{"compound": "CNNaO", "space_group": "No. 160", "method": "DFT (PBEsol)", "formation energy [eV/atom]": -0.97, "observed": "formation enthalpy = -405 kJ/mol (298.15 K, critically evaluated thermochemical data)"}
{"compound": "AgH6Rb2Rh", "space_group": "No. 164", "system": "-4.5% (0001) biaxial strain", "method": "DFT (r2SCAN)", "lowest optical phonon at the zone centre (negative if imaginary) [cm⁻¹]": 37.19, "mean electronic relative permittivity": 3.597, "long-wavelength refractive index (mean over directions)": 1.897, "birefringence (extraordinary less ordinary index)": 0.394}